Simulation summary

Ag2ZnSiSe3S in P1 by LDA -> volume 22 Å³/atom
ordered Ca₀.₈Sr₀.₂O in I4/m by PET-MAD-S 1.6 (machine-learned potential) -> volume 15 Å³/atom
ScPdAs in F4̄3m by SevenNet-l3i5+D3(BJ) (machine-learned potential) -> isotropic aggregate VP 4.790 km/s, polycrystalline transverse sound velocity 1.575 km/s, elastic Debye temperature θD 199.6 K
Hf₂Ir in P4/mmm by GGA-PBEsol -> electrical resistivity at 300 K 52 μΩ-cm
CsRbLi₂Zn₂S₄ in C2 by optB88-vdW -> heat of formation -1.3 eV/atom
YNi₂Ge₂ in Fmmm by GGA-PBEsol -> DOS within ~0.4 eV of EF 0.689 states/eV per atom, ω_max(Γ) of the simulation cell 270.8 cm⁻¹
Mg₃RhGa₂ in Immm by HSE (remark: doubtful: it relaxed to a cell whose proportions differ from the given one's by over 8%) -> DOS within ~0.2 eV of EF 0.348 states/eV per atom
CuSeO₃ in P2₁/m by GGA-PBEsol -> DOS within ~0.4 eV of EF 0.460 states/eV per atom, spin polarization P close to the Fermi level -16.16 %, largest single-site spin moment (m_max) 0.381 μ_B; vs experimental value: CuSeO3 (monoclinic, P21/c): ordered moment 0.73 μB (for Cu, 1.5 K, neutron diffraction)